Computed values

Compound	Space group	Case	Theory	Result	expt.
NaBrF2	R-3m	-2.4% biaxial strain in the (0001) plane	rSCAN	theoretical electronic band gap 1.6 eV	-
Fe2Co5Ni5	C2/m	-0.5% biaxial strain in the (010) plane	PET-OMat-S (machine-learned potential)	E_strain 0.381 meV/atom; mean in-plane stress (negative in compression) -1.165 GPa	-
AlB2-type TaB2	-	-	r²SCAN	bulk modulus 317 GPa	bulk modulus 336.3 GPa (AlB2-type hexagonal, powder, equation of state from high-pressure X-ray diffraction)
SnSiO4	Cmmm	-	PBEsol	ΔE_f -2.2 eV/atom	-
CaLa2Ag6	P6/mmm	-0.8% uniaxial strain along [11-20]	HSE06	DOS within ~0.2 eV of E_F 0.620 states/eV per atom; E_strain 0.046 meV/atom; uniaxial stress (tension positive) -0.178 GPa	-
Co2In	C2/m	-	PBEsol	DOS within ~0.2 eV of E_F 1.085 states/eV per atom; electron spin polarization in an energy window around E_F -58.05 %; maximum local spin moment 1.581 μ_B	-
Ta3Cr2	I4/mmm	+3.6% biaxial strain in the (001) plane	PBEsol	DOS within ~0.2 eV of E_F 1.071 states/eV per atom; E_strain 41.31 meV/atom; mean in-plane stress (negative in compression) 11.81 GPa	-
wurtzite-stannite Cu2HgGeS4	Pmn2_1	+0.75% biaxial strain in the (010) plane	PBEsol	E_strain 0.810 meV/atom; mean in-plane stress (negative in compression) 0.970 GPa	-